DFT results

formula; space group; system; theory; remark; result; measured
NaS2Y; P2/m, no. 10; -; PBEsol; -; maximum zone-centre phonon frequency ω_max of the modelled cell 292.3 cm⁻¹; -
α-Ti; P63/mmc; -; r2SCAN; -; "density of states within about 0.2 eV of the Fermi energy 0.934 states/eV per atom; avg. Fermi velocity vF 3.111 10⁵ m/s; Drude ħω_p (rms average over x, y and z) 3.907 eV; intraband plasma frequency ωp (E ∥ ab) 3.849 eV; ħω_p,c 4.021 eV; mean ρ0 × λ over crystal directions 12.03 10⁻¹⁶ Ω m²"; plasma energy 2.52 eV (Drude fit by eye to infrared optical constants)
Ca4CdSe6Sr; C2/m, no. 12; (010)-plane biaxial strain: -1.2%; mBEEF; -; "energy difference ΔE with respect to the unstrained lattice 2.630 meV per atom; avg. in-plane stress (+ = tension) -1.375 GPa"; -
ordered ZnSe0.25Te0.75; Amm2, no. 38; -; AM05; doubtful: it includes the strain energy of another functional's geometry; ΔHf -0.46 eV per atom; -
Ag2AuSn; P3m1, no. 156; -; r2SCAN; -; "density of states within about 0.2 eV of the Fermi energy 0.301 states/eV per atom; avg. Fermi velocity vF 11.13 10⁵ m/s; second-order elastic constant C11 101.2 GPa; second-order elastic constant C12 79.68 GPa; second-order elastic constant C13 68.91 GPa; second-order elastic constant C33 122.5 GPa"; -
Co3Fe2Pt; P4mm, no. 99; -; r2SCAN; -; ΔHf -0.12 eV per atom; -
BaIrP2Rh; I-4m2, no. 119; -; PBEsol; -; "wavenumber of the lowest-lying optical phonon at the Brillouin zone centre (negative if imaginary) 79.27 cm⁻¹; basal-plane ρe-ph at 300 K 32.16 μΩ-cm; e-ph resistivity at 300 K (I ∥ c) 34.56 μΩ-cm; dimensionless electron–phonon coupling λel-ph 0.514; electron mean free path λ (300 K) 4.809 nm"; -
BiTaO4; I41/amd; -; PBEsol; without LO-TO splitting; ω_max(Γ) 890 cm⁻¹; -
ordered MgSe0.5S1.5; Pm, no. 6; -; r2SCAN; -; average volume per atom 21.6 Å^3/atom; -
GeZr2O6; Cm; -; rigid-ion Morse (force field); -; average volume per atom 12.4 Å^3/atom; -
3R-TaS2; R3m; -; r2SCAN+D3(BJ); without LO-TO splitting; ω_max(Γ) 407 cm⁻¹; TaS2 (2H, P63/mmc): highest zone-centre phonon 400 cm⁻¹ (Raman spectroscopy)
Al2Se2S; Cm; -; PET-MAD-S 1.6+D3(BJ) (machine-learned potential); -; "modulus of rigidity (Hill average) 24.75 GPa; Hill-averaged Young's modulus 62.80 GPa; maximum zone-centre phonon frequency ω_max of the modelled cell 501.3 cm⁻¹; enthalpy of mixing ΔH_mix from the P3m1 end members Al2Se3 and Al2S3 6.769 meV per atom; VRH Poisson's ratio 0.269"; -
ordered AlP0.6Sb0.4; I-4m2, no. 119; -; mTASK; -; effective mass of electrons 0.53 m₀; -
VIrGe; F-43m; -; PBE0-1/3; -; computed band-gap energy 2.57 eV; -
CuHfInNi; F-43m, no. 216; -; PBEsol; -; elastic-constant Debye temperature TD 306.2 K; -
Mn2AlB2 MAB phase; Cmmm; -; r2SCAN; -; wavenumber of the lowest-lying optical phonon at the Brillouin zone centre (negative if imaginary) 218.7 cm⁻¹; -
C2N2Ti3V; R-3m, no. 166; -; PBEsol; -; "second-order elastic constant C33 533.2 GPa; second-order elastic constant C44 222.4 GPa; VRH Poisson's ratio 0.218; longitudinal wave velocity of the polycrystalline aggregate 10.17 km s⁻¹; shear sound speed (polycrystalline) 6.107 km s⁻¹; elastic-constant Debye temperature TD 954.4 K"; -
Bi2CoO6; P-31m, no. 162; -; LDA; -; "density of states within about 0.2 eV of the Fermi energy 0.578 states/eV per atom; spin polarization near EF -95.20 %; largest atomic spin magnetic moment 2.567 Bohr magnetons"; -
Ir2MnTa; P4/mmm, no. 123; -; PBEsol+DMFT; -; "largest screened d-shell local moment in the paramagnetic phase 1.992 Bohr magnetons; highest instantaneous on-site magnetic moment of the d electrons 2.668 Bohr magnetons"; -
AlB3NAs3; Pm; -; PET-OMat-S (machine-learned potential); without LO-TO splitting; ω_max(Γ) 935 cm⁻¹; -
Pd2Si2TaTi; Amm2, no. 38; constrained to the TiTaNi2Si2 lattice; HISS+SOC; -; density of states within about 0.2 eV of the Fermi energy 0.384 states/eV per atom; -
ordered GaAs0.75P0.25; Amm2, no. 38; -; PBEsol; -; average volume per atom 23.2 Å^3/atom; -
Hf3PtAl3Si2; P-62m; -; MACE-MPA-0 (machine-learned potential); -; average volume per atom 16.8 Å^3/atom; -
Hg4SSe2Te; Pmm2, no. 25; -; LDA; doubtful: it includes the strain energy of another functional's geometry; ΔHf -0.19 eV per atom; -